First-principles data

Cu2ZnSnSe4 [I-42m], -0.8% uniaxial strain along [110] by PET-OMAD-S (machine-learned potential) → mean atomic volume 22.6 Å3/atom; vs lab value: unstrained Cu2ZnSnSe4 (I-42m): volume = 22.93 Å³/atom (diffraction)
Ge4MgZn7 [P-43m] by r²SCAN → formation energy 0.03 eV per atom
In2Pt3S2 [R-3m] by GGA-PBEsol (remark: without LO-TO splitting) → ω_max(Γ) 375 cm⁻¹
rock salt SbSn [Fm-3m] by LDA → theoretical bandgap energy 0.00 eV; vs lab value: SbSn (phase not stated): band gap = 0 eV (a metal, no gap)
Cd5Se3Te2 [Imm2], -0.8% biaxial strain in the (010) plane by HSE06 → lattice parameter a 4.429 Å, cell length b 22.48 Å, c-axis length 6.252 Å, mass density 5.623 g/cm3, nearest-neighbor distance averaged over all atoms 2.690 Å, d_min(Cd–first shell) 2.658 Å
C3Ti4 [I4/mmm] by r2SCAN+D3(BJ) → DOS within ~0.2 eV of EF 0.351 states/eV per atom
Co2PtNiAlSi [I212121], -1.5% biaxial strain in the (100) plane, other dimensions held by r²SCAN (remark: without LO-TO splitting) → ω_max(Γ) 454 cm⁻¹
MoNiRu2 [P-6m2] by r²SCAN → lattice parameter a 2.718 Å, c-axis length 8.392 Å, mass density 11.03 g/cm3, nearest-neighbor distance averaged over all atoms 2.589 Å, d_min(Ru–first shell) 2.557 Å, longest Ru bond length in the first coordination shell 2.718 Å